Computed values

V2Mo3O12 (P21/c) by HSE06 → theoretical bandgap 2.5 eV
LiAgScInO4 (P21/m) by evGW0 → theoretical bandgap 3.7 eV
Ba3Ho2O5Cl2 (I4/mmm) by HSE06 (remark: 4f levels left out) → theoretical bandgap 5.2 eV
Sr3MgCdAs2Se2 (R3m) by DD-RSH-CAM with spin-orbit coupling → theoretical bandgap 2.2 eV
SrMnO3 (Pnma) by HSE06 → theoretical bandgap 4.2 eV; vs experimental value: SrMnO3 (4H hexagonal perovskite, P63/mmc): band gap = 2.5 eV (film, UV-Vis transmission)
PbThI6 (P-31c) by DD-r²SCANH with spin-orbit coupling → theoretical bandgap 4.0 eV
orthorhombic Cu2GeSe3 (Imm2) by HSE06 → theoretical bandgap 0.1 eV; vs experimental value: band gap = 0.78 eV
ordered BeTe0.5Se0.5 (Pna21) by HSE06 → theoretical bandgap 3.5 eV
pseudowollastonite-type SrGeO3 (C2/c) by HSE06 → theoretical bandgap 5.3 eV; vs experimental value: band gap = 5.2 eV (optical transmission)
SrZn2As2 (P-3m1) by r²SCAN+rVV10 → theoretical bandgap 0.7 eV
antipolar orthorhombic ZrO2 by HSE06 → theoretical bandgap 5.2 eV; vs experimental value: ZrO2 (phase not stated): band gap = 5.8 eV (gate oxide)
K3La2V3O12 (C2/c), start: HSE06 by G0W0@HSE06 with spin-orbit coupling → theoretical bandgap 6.5 eV
MgAlF5 (C2/c) by HSE06 → theoretical bandgap 9.4 eV
Ba3Rh4Zn4 (I-43m) by r2SCAN → theoretical bandgap 0.0 eV
BaMgSiO4 (P213) by HSE06 → theoretical bandgap 6.1 eV
LiSn4Se8 (C2/m) by r2SCAN → theoretical bandgap 0.0 eV
Mo2N (I41/amd) by r2SCAN → theoretical bandgap 0.0 eV; vs experimental value: Mo2N (phase not stated): band gap = 0 eV (a metal, no gap)
Ba31O30(OH)Br (P1) by PBE0 → theoretical bandgap 4.2 eV
Sr3PtHfSnO9 (P21/c) by HSE06 → theoretical bandgap 3.0 eV
LiCu7Mo3O16(ClO4) (P1) by HSE06 → theoretical bandgap 2.8 eV
SiO(SO4) (P212121) by r2SCAN → theoretical bandgap 5.2 eV
TaReO6 (P21) by r2SCAN → theoretical bandgap 1.6 eV
Be27S26 (F-43m) by r2SCAN → theoretical bandgap 2.5 eV
AsTe3 (R-3) by HSE06 → theoretical bandgap 0.0 eV
GaAlO3 (R3c) by evGW0 → theoretical bandgap 7.2 eV; vs experimental value: GaAlO3 (alloy, R-3c): band gap = 6.45 eV (film, XPS energy-loss onset)
KBa3CuTe4 (R3m) by r²SCANh → theoretical bandgap 1.8 eV
Cs2Na2SnSi11As10P2 (Pm) by G0W0 with spin-orbit coupling → theoretical bandgap 2.2 eV
Ti4GeN3 (R-3m) by r2SCAN → theoretical bandgap 0.0 eV
Cd6Te5S (P3m1) by DD-r²SCANH with spin-orbit coupling → theoretical bandgap 1.2 eV
rock-salt LaP by HSE06 → theoretical bandgap 0.1 eV
Bi6Mg26Th4O43 (P-1) by r²SCAN+U → theoretical bandgap 2.6 eV
Cs3Ba7N (P4/mbm) by r²SCAN+rVV10 → theoretical bandgap 0.0 eV